DFT results

When the rhombohedral ordered InP$_{0.5}$Sb$_{0.5}$(11$\bar{2}$0) surface in #160 (4.4 Å thick film) is calculated with PBE, the E$_{vac}$ − E$_{CBM}$ is 3.63 eV. When an ultrathin sheet of CdMnBrCl$_3$ is calculated with PBE (remark: doubtful: it includes the strain energy of another functional's geometry), the mixing energy relative to isostructural CdMnCl$_4$ and CdMnBr$_4$ sheets is 1.125 meV/atom. In experiments on NbSi2 (P6222), the work function is 4.19 eV (298 K). We ran LDA on the hexagonal niobium disilicide(0001) surface (8.8 Å thick film) and found that its WF is 4.23 eV. We ran PBEsol on boron at the germanium position (site 1 of 3) in monoclinic ordered Ge$_{1.5}$Si$_{1.5}$N$_4$ in #9 (1-in-6 replacement) (remark: doubtful) and found that its M$_{tot}$ per cell is 0.371 μ_B and its largest atomic spin magnetic moment is 0.045 μ_B. When trigonal Al$_3$NPAs in #156 is calculated with r2SCAN, the length of lattice vector a is 3.661 Å and the c-axis length is 9.077 Å. In the lab, GaSe (P63mc) shows a band gap of 3.0 eV (film, 2 layers, 77 K, scanning tunnelling spectroscopy). We ran revPBE+D3(BJ) on an ultrathin sheet of δ-gallium selenide (1L nanosheet) and found that its calculated E$_{gap}$ is 2.13 eV. We ran PBEsol on monoclinic Zr$_3$Si$_3$N$_8$ in #6 and found that its theoretical density is 4.130 g/cm³, its mean distance to the closest neighbouring atom is 1.823 Å, its length of lattice vector a is 8.118 Å, its unit-cell parameter b is 3.151 Å, its c-axis length is 8.250 Å and its conventional unit-cell parameter β is 116.5 deg. When Bi substituting for Te in Mg3Ag2Te4 in P-43m (1 in 16) is calculated with r2SCAN, the calculated largest energy gap near the Fermi level is 1.056 eV and the calculated E$_{LUMO}$ − E$_{HOMO}$ is 0.000 eV. When a neutral Na-on-Ti antisite (6-fold site) in NaBiTi2O6 in R3 (30-atom cell, from the pure elements) is calculated with PBEsol (remark: doubtful: it includes the strain energy of another functional's geometry), the E$_{form}$ is 8.98 eV. We ran MACE-MPA-0 (machine-learned potential) on the monoclinic sodium antimonite(001) surface in #15 (6.6 Å thick film) and found that its γ$_{surf}$ is 0.42 J/m2. We ran WC on a neutral vacancy on the tin sublattice in monoclinic cadmium metastannate in #12 (30-atom host supercell, chemical potentials taken from the elemental phases) (remark: doubtful: it includes the strain energy of another functional's geometry) and found that its E$_{form}$ is 10.23 eV. When LiZnAs (F-43m) is measured, the static permittivity is 10 (zincblende). When half-Heusler LiZnAs in F-43m is calculated with LDA (remark: doubtful), the low-frequency dielectric constant is 17.7. When an ultrathin sheet of rhombohedral Bi$_2$Te$_2$Se in #166 (number of layers: 3) is calculated with LDA, the E$_{vac}$ − E$_{CBM}$ is 4.97 eV. We ran PET-OMat-S (machine-learned potential) on orthorhombic ordered TaAs$_{0.5}$P$_{0.5}$ in #44 and found that its bulk modulus is 190 GPa. When orthorhombic Cd$_2$Zn$_2$TeSe$_3$ in #42 is calculated with PBE, the harmonic average of the effective mass of holes over crystal directions is 0.160 m_0, the max. Γ phonon freq. (computed cell) is 188.6 cm⁻¹ and the mixing energy relative to CdZnTe$_2$ and CdZnSe$_2$ in the P$\bar{4}$m2 structure is 9.484 meV/atom. When phosphorus at the oxygen position in geikielite (magnesium titanate) (x_P = 8.33%) is calculated with r2SCAN, the M$_{tot}$ per cell is 0.999 μ_B and the largest atomic spin magnetic moment is 0.378 μ_B. We ran PET-OMat-S (machine-learned potential) on orthorhombic InAl$_2$P$_2$As in #44 and found that its volume per atom is 23.4 Å^3/atom. When hexagonal BaNbS$_3$ in #194 is calculated with PBEsol, the calculated E$_{gap}$ is 0.00 eV. When the (11-20) surface of In3NP2 in P3m1 (7.9 Å film) is calculated with r2SCAN+rVV10, the E$_{vac}$ − E$_{CBM}$ is 4.49 eV. We ran PBE on triclinic W$_{12}$TaMo in #2 and found that its mean density of states in a window of roughly ±0.4 eV centred on E$_F$ is 0.435 states/eV per atom. We ran LAK on TaNb2CN2 in P3m1 and found that its mean density of states in a window of roughly ±0.4 eV centred on E$_F$ is 0.377 states/eV per atom. When the rhombohedral NbSi$_3$C$_4$(11$\bar{2}$0) surface in #160 (7.8 Å thick film) is calculated with PET-MAD-S 1.6 (machine-learned potential), the γ$_{surf}$ is 2.50 J/m2. When the trigonal BeZn$_2$SSe$_2$(11$\bar{2}$0) surface in #156 (7.6 Å thick film) is calculated with PBEsol, the calculated E$_{gap}$ is 2.50 eV. We ran optB86b-vdW on NaMoSO in R3m and found that its mean density of states in a window of roughly ±0.2 eV centred on E$_F$ is 0.398 states/eV per atom and its average Fermi velocity is 4.468 10⁵ m/s. When the tetragonal RuFe$_2$Ni(110) surface in #123 (6.3 Å thick film) is calculated with LDA (VWN), the net spin moment is 1.69 μB per atom. We ran PBE on double perovskite barium yttrium tantalate in #225 and found that its heat of formation is -3.20 eV per atom. When the monoclinic lutetium tantalate(001) surface in #13 (7.9 Å thick film) is calculated with HSE06@PBE, the calculated lowest direct band-gap energy E$_{dir}$ is 4.964 eV. We ran r2SCAN+D3(BJ) on the orthorhombic Ga$_2$AlAs$_3$(010) surface in #44 (18.3 Å thick film) (remark: doubtful: it includes the strain energy of another functional's geometry) and found that its γ$_{surf}$ is 0.84 J/m2. We ran PBEsol on the monoclinic ordered ReSi$_{0.5}$Ge$_{0.5}$(100) surface in #4 (14.5 Å thick film) and found that its WF is 4.59 eV. When neutral hydrogen in an interstitial position in trigonal CaZn$_2$P$_2$ in #164 (supercell of 30 atoms) is calculated with revPBE+D3, the calculated largest energy gap near the Fermi level is 0.644 eV and the calculated E$_{LUMO}$ − E$_{HOMO}$ is 0.000 eV. We ran PBE on the tetragonal tantalum tetratelluride(110) surface in #124 (9.4 Å thick film) and found that its WF is 4.06 eV. We ran PET-OMat-S (machine-learned potential) on a neutral gallium-on-aluminum antisite (site 1 of 3) in trigonal ordered Ga$_{0.25}$Al$_{0.75}$N in #156 (biaxially strained by +3% in the (0001) plane, supercell of 32 atoms, pure-element chemical potentials) and found that its E$_{form}$ is 1.84 eV.